Q: What does PET-OMat-S (machine-learned potential) give for monoclinic Ge2Sb2Te5 [#8] (+2.4% strain applied along the [001] axis)?
A: The volume is 33 Å³ per atom.

Q: What does PET-MAD-S 1.6 (machine-learned potential) give for CsW2O6 [Fd-3m] (-3% biaxial strain in the (001) plane)?
A: The volume is 15 Å³ per atom.

Task: estimate the PET-OMat-S (machine-learned potential) result for monoclinic V2ZnO6 [#5] (+1.5% strain applied along the [001] axis).
Answer: volume 15 Å³ per atom
In the lab, unstrained V2ZnO6 (C2) shows a volume of 11.07 Å³/atom (diffraction).

Task: estimate the r2SCAN meta-GGA result for InGa2As3 [Imm2] (at 1 GPa).
Answer: volume 24 Å³ per atom

Q: What does SevenNet-l3i5 (machine-learned potential) give for hexagonal Al3P3N8 [#174]?
A: The volume is 11 Å³ per atom.

Task: estimate the PET-OMAD-S (machine-learned potential) result for Zr2TiNiSi4 [Pm].
Answer: volume 16 Å³ per atom

Task: estimate the r2SCAN meta-GGA result for monoclinic MoTi3Si2C6 [#5].
Answer: volume 12 Å³ per atom

Q: What does DFT-LDA give for zinc-blende SiGe [F-43m] (remark: doubtful)?
A: The volume is 21 Å³ per atom.

Q: What does SevenNet-0 (machine-learned potential) give for trigonal Al2Ga3InN6 [#156]?
A: The volume is 12 Å³ per atom.

Q: What does DFT-LDA give for trigonal Al3AuCo [#156] (+2% strain applied along the [0001] axis)?
A: The volume is 15 Å³ per atom.

Task: estimate the PET-OMat-S (machine-learned potential) result for monoclinic SnGeSi4O12 [#5] ((001)-plane biaxial strain: -2%).
Answer: volume 14 Å³ per atom

Task: estimate the GGA-PBE result for orthorhombic AlInPSb [#25].
Answer: volume 28 Å³ per atom

Task: estimate the GGA-PBE result for monoclinic Nb2O5 [#10].
Answer: volume 14 Å³ per atom
As measured, Nb2O5 (C2/c) has a volume of 11.91 Å³/atom (diffraction).

Task: estimate the r2SCAN meta-GGA result for Li3Pb [Fm-3m].
Answer: volume 19 Å³ per atom
In the lab, Li3Pb (Fm-3m) shows a volume of 18.69 Å³/atom (diffraction).

Q: What does GGA-PBE give for rhombohedral HfBaCCl [#160]?
A: The volume is 21 Å³ per atom.

Q: What does GGA-PBE give for orthorhombic Li5PS4Cl2 [#38] ((001)-plane biaxial strain: +1%)?
A: The volume is 19 Å³ per atom.

Q: What does GGA-PBEsol give for In3Al5N8 [Cm]?
A: The volume is 12 Å³ per atom.

Task: estimate the PET-OMAD-S (machine-learned potential) result for alpha-MoSi2 [I4/mmm] (at 6 GPa).
Answer: volume 13 Å³ per atom
In experiments on MoSi2 (I4/mmm) at ambient pressure, the volume is 13.42 Å³/atom (diffraction).

Task: estimate the PET-OMat-S (machine-learned potential) result for Ni2Pd2Si3Ge [Pm].
Answer: volume 14 Å³ per atom

Task: estimate the GGA-PBEsol result for Si4GeSn3 [Cm] (-4.5% biaxial strain in the (001) plane).
Answer: volume 24 Å³ per atom

Task: estimate the r2SCAN meta-GGA result for rhombohedral AlGaIn2O6 [#146] (at 10 GPa).
Answer: volume 10 Å³ per atom

Q: What does GGA-PBE give for MgMnTe2 [P-4m2] (+2.4% uniaxial strain along [001])?
A: The volume is 33 Å³ per atom.

Q: What does PET-MAD-S 1.6 (machine-learned potential) give for rhombohedral AlGaCu6F12 [#166]?
A: The volume is 14 Å³ per atom.

Task: estimate the r2SCAN meta-GGA result for tetragonal RuTiSr2O6 [#123].
Answer: volume 12 Å³ per atom